Calculated properties

Zn$_2$MgAs$_2$ (space group #164)
functional: SevenNet-l3i5 (machine-learned potential)
shear modulus (Hill average): 11.80 GPa
Young's modulus (Hill average): 33.09 GPa
elastic constant C11: 91.41 GPa
elastic constant C12: 50.15 GPa
elastic constant C13: 34.73 GPa
elastic constant C33: 86.49 GPa

Zn$_3$CdS$_4$ (space group #160), pressure: 1.5 GPa
functional: DD-r2SCANH
calculated smallest direct gap: 3.311 eV
experimental value: Cd0.25Zn0.75S (alloy, P63mc): band gap = 3.2 eV (film, optical absorption)

Al$_6$CuLa (space group #123)
functional: PET-OMAD-S (machine-learned potential)
shear modulus (Hill average): 32.17 GPa
Young's modulus (Hill average): 84.23 GPa
elastic constant C11: 109.0 GPa
elastic constant C12: 44.22 GPa
elastic constant C13: 61.23 GPa
elastic constant C33: 115.1 GPa

TaZr3CN3 (space group Pmm2)
functional: DFT (PBEsol)
phonon-limited resistivity at 300 K: 21 μΩ cm

HgSe (space group Pnma), -0.75% biaxial strain in the (100) plane
functional: r2SCAN+D3(BJ)
volume: 27 Å³/atom
experimental value: unstrained HgSe (F-43m): volume = 28.15 Å³/atom (diffraction)

CuNbBaAs$_2$ (space group #119)
functional: AM05
energy of formation: -0.6 eV/atom

NaRb$_4$H$_5$ (space group #166)
functional: r2SCAN meta-GGA
volume: 24 Å³/atom

GaLiSeS (space group #24)
functional: TASK
mean electron mass: 0.52 m_e

Ga$_4$Mg$_2$Ca (space group #139)
functional: DFT (PBEsol)
calculated band gap: 0.0 eV

Ta$_2$ScLaO$_8$ (space group #5), fixed LaLuTa$_2$O$_8$ cell
functional: DFT (PBEsol)
remark: without LO-TO splitting
top optical phonon: 768 cm-1

Zr3PtS4Se2Te2 (space group P1)
functional: HSE06+D3(BJ)
calculated band gap: 0.7 eV

Sn$_2$PtSrSi (space group #107)
functional: HSE06 hybrid DFT
lowest optical phonon at the zone centre (negative if imaginary): 86.45 cm⁻¹

InLiSSe (space group #24), under uniaxial strain of +3% in the [100] direction
functional: DFT (PBEsol)
lowest optical phonon at the zone centre (negative if imaginary): 71.43 cm⁻¹
mean electronic relative permittivity: 5.595
long-wavelength refractive index (mean over directions): 2.365

Al$_3$ZnHf$_2$ (space group #166)
functional: HISS
calculated band gap: 0.0 eV

Sr2CN2I2 (space group C2/m)
functional: DFT (PBEsol)
volume: 27 Å³/atom

LiTiRhSn (space group F-43m)
functional: PET-OMAD-S+D3(BJ) (machine-learned potential)
remark: without LO-TO splitting
top optical phonon: 426 cm-1

Ca2In4SO7 (space group R3m)
functional: DSH
calculated band gap: 3.6 eV

ZnIrLa (space group #187)
functional: rev-vdW-DF2
density of states within about 0.2 eV of the Fermi level: 0.493 states/eV per atom
mean Fermi velocity: 4.168 10⁵ m/s

AcLuTe3 (space group Cmcm)
functional: r2SCAN+D3(BJ)-ATM
calculated band gap: 0.5 eV

Ga$_5$HfZr$_2$ (space group #107)
functional: DFT (PBEsol)
lowest optical phonon at the zone centre (negative if imaginary): 54.13 cm⁻¹

NiAuPb2 (space group P-3m1), -1.2% biaxial strain in the (10-10) plane
functional: DFT (PBEsol)
volume: 21 Å³/atom

Cd$_3$MgS$_4$ (space group #156)
functional: GLLB-SC
calculated smallest direct gap: 2.907 eV

HfBa$_2$Se$_4$ (space group #139)
functional: mBJ
calculated smallest direct gap: 1.260 eV

AlCo$_3$Y$_2$ (space group #166)
functional: r2SCAN meta-GGA
lattice constant a: 5.315 Å
density: 6.713 g/cm³
mean distance to the nearest neighbour: 2.583 Å
mean distance from Y to its 16 nearest neighbours: 3.038 Å

Zn$_2$AsN$_3$ (space group #36)
functional: PET-OMAD-S (machine-learned potential)
energy of formation: 0.0 eV/atom

WNiB$_2$ (space group #6)
functional: r2SCAN+rVV10
volume: 9 Å³/atom

Sc$_2$PO (space group #166)
functional: HSE06 hybrid DFT
volume: 15 Å³/atom

CaY2InO (space group P4/mmm)
functional: DFT (PBEsol)
resistivity times mean free path, ρλ (in the basal plane): 19.88 10⁻¹⁶ Ω m²
resistivity times mean free path, ρλ (along c): 36.12 10⁻¹⁶ Ω m²
Poisson's ratio (Hill average): 0.211
longitudinal speed of sound in a polycrystal: 5.301 km/s
transverse speed of sound in a polycrystal: 3.207 km/s
elastic Debye temperature: 380.9 K

FeMn (space group #65)
functional: MACE-MPA-0 (machine-learned potential)
lowest optical phonon at the zone centre (negative if imaginary): 91.72 cm⁻¹

GaTiZr$_2$ (space group #123)
functional: SevenNet-l3i5 (machine-learned potential)
lowest optical phonon at the zone centre (negative if imaginary): 104.5 cm⁻¹

dizirconium silicide (space group #140)
functional: DFT-LDA
density of states within about 0.2 eV of the Fermi level: 0.547 states/eV per atom

Mn$_3$B$_4$ (space group #71)
functional: r2SCAN meta-GGA
net moment: 1.0 μB/atom